Q: What does PBEsol give for silicon dioxide [P4<sub>1</sub>2<sub>1</sub>2] (pressure: 4 GPa)?
A: The static dielectric constant ε<sub>0</sub> is 4.6.
As measured, SiO2 (cristobalite, P41212) at ambient pressure has a static permittivity of 3.81 (ceramic, microwave frequency).

Task: estimate the LDA result for MgZnGe<sub>2</sub>O<sub>6</sub> [R3].
Answer: static dielectric constant ε<sub>0</sub> 12.1

Task: estimate the PBEsol result for anatase titania.
Answer: static dielectric constant ε<sub>0</sub> 48.5
Experimentally, it has a static permittivity of 31 (anatase).

Q: What does PBEsol give for AlB3P4 [P-43m] (+1% uniaxial strain along [111]) (remark: doubtful)?
A: The static dielectric constant ε<sub>0</sub> is 10.5.

Task: estimate the PBEsol result for rock-salt CsCl [Fm-3m].
Answer: static dielectric constant ε<sub>0</sub> 6.0
In the lab, CsCl (Pm-3m) shows a static permittivity of 7.2.

Q: What does PBE give for ScInGaN<sub>3</sub> [P3m1] (uniaxial strain ∥ [1-100]: +2.25%) (remark: doubtful)?
A: The static dielectric constant ε<sub>0</sub> is 13.9.

Q: What does PBEsol give for Al<sub>2</sub>InGaO<sub>6</sub> [R3]?
A: The static dielectric constant ε<sub>0</sub> is 13.0.

Task: estimate the PBE result for CdZnSSe [Pmm2] (-0.8% uniaxial strain along [001]) (remark: doubtful).
Answer: static dielectric constant ε<sub>0</sub> 10.8

Q: What does PBE give for cubic lithium bismuthide (remark: doubtful)?
A: The static dielectric constant ε<sub>0</sub> is 27.7.

Task: estimate the PBE result for chalcopyrite copper gallium disulfide [I-42d] (starting from the I-42d structure) (remark: doubtful).
Answer: static dielectric constant ε<sub>0</sub> 11.6
Experimentally, it has a static permittivity of 7.6.

Q: What does PBEsol give for zinc-blende GaN [F-43m] (-1.2% biaxial strain in the (001) plane)?
A: The static dielectric constant ε<sub>0</sub> is 10.3.
Experimentally, unstrained GaN (zincblende, F-43m) has a static permittivity of 9.3.

Q: What does PBE give for wurtzite ZnS [P63mc] (+1.5% uniaxial strain along [1-100])?
A: The static dielectric constant ε<sub>0</sub> is 9.3.
Experimentally, unstrained ZnS (phase not stated) has a static permittivity of 8.